Calculated properties

ordered Ta0.5Nb0.5N in Ama2, orthorhombic, -1.6% equibiaxial strain in (100); MACE-MPA-0 (machine-learned potential); volume: 10.7 Å³ per atom
MgPbS2 in R-3m, rhombohedral; PET-MAD-S 1.6 (machine-learned potential); shear modulus (Hill average): 37.24 GPa; Young's modulus (Hill average): 93.49 GPa; elastic constant C11: 105.6 GPa; elastic constant C12: 38.98 GPa; elastic constant C13: 41.88 GPa; elastic constant C33: 117.6 GPa
TaNiSi2 in I4/mmm; rev-vdW-DF2; calculated band gap: 0.00 eV
ZrSiC2 in P3m1; PBE; lowest optical phonon at the zone centre (negative if imaginary): 31.26 cm⁻¹
ZnAgLuPr in P4mm, tetragonal; PBEsol; volume: 22.2 Å³ per atom
Sb6STe8, ultrathin sheet, in-plane εxx = εyy = +1.6%; PBEsol; electron affinity: 4.62 eV
MnLiK2F6 in Fm-3m, cubic; PBEsol; density of states within about 0.2 eV of the Fermi level: 0.440 states/eV per atom; spin polarisation near the Fermi level: 100 %; largest spin moment on one atom: 3.634 μB
MoMnBa2O6 in Fm-3m, cubic, +1.5% equibiaxial strain in (001); PBEsol; calculated band gap: 0.00 eV
Sr2FeMnO6 in Fm-3m; PBEsol; calculated band gap: 0.00 eV
WGe2 (tungsten digermanide) in I4/mmm, tetragonal, +1.5% axial strain in the [001] direction; PW91; density of states within about 0.2 eV of the Fermi level: 0.307 states/eV per atom; mean Fermi velocity: 4.791 10⁵ m/s
Mg6S5Se in P3m1, trigonal; PBEsol; calculated band gap: 2.65 eV
Ti3ZrSi3Ge in Pm, monoclinic, +2.4% equibiaxial strain in (001); r2SCAN; longest distance from Ti to its first shell of neighbours: 2.949 Å; strain normal to the (001) plane: -1.991 %
ZnTe (zinc telluride) in F-43m, cubic, -0.5% equibiaxial strain in (001); PBE+D3; calculated band gap: 1.28 eV [experimental value: unstrained ZnTe (cubic, F-43m): band gap 2.25 eV (300 K)]
LaRh2As2 in P4/nmm, +0.75% biaxial strain in the (001) plane; r2SCAN; density of states within about 0.2 eV of the Fermi level: 0.676 states/eV per atom; energy relative to the unstrained cell: 1.125 meV/atom; mean in-plane stress, positive in tension: 1.227 GPa
AlGaInP3 in P3m1, trigonal; GW (G₀W₀@PBE); calculated smallest direct gap: 1.850 eV
rocksalt rubidium chloride; r2SCAN+D3(BJ) (remark: without LO-TO splitting); top optical phonon: 126 cm⁻¹ [experimental value: RbCl (Fm-3m): highest zone-centre phonon 118 cm⁻¹ (film, far-infrared transmission)]
Sn2CaPbO6 in I-42m, tetragonal; r2SCAN; volume: 13.1 Å³ per atom
Al2In in Cmcm, orthorhombic; PET-MAD-S 1.6 (machine-learned potential); volume: 20.0 Å³ per atom
Cu2In2S3Se in C2; PET-MAD-S 1.6+D3(BJ) (machine-learned potential); bulk modulus: 70 GPa
SnTiO4 in P63mc, hexagonal; PBEsol; lattice constant a: 6.088 Å; lattice constant c: 9.933 Å; density: 2.402 g/cm³; mean distance to the nearest neighbour: 1.819 Å
LiVH4 in I41md; revPBE (remark: not the ground state); net moment: 0.33 μB per atom
InGaAs2 in Cm, Cm order with 61% unlike pairs; r2SCAN; volume: 25.6 Å³ per atom
Bi2Se in P-3m1, trigonal; PBE+D3(BJ) (remark: doubtful); density of states within about 0.4 eV of the Fermi level: 0.434 states/eV per atom
FeNi in Pm-3m, cubic; r2SCAN; net moment: 1.92 μB per atom [experimental value: Fe0.5Ni0.5 (alloy, Fm-3m): saturation moment per atom 1.56 μB (single crystal, 300 K, disordered, volume magnetization)]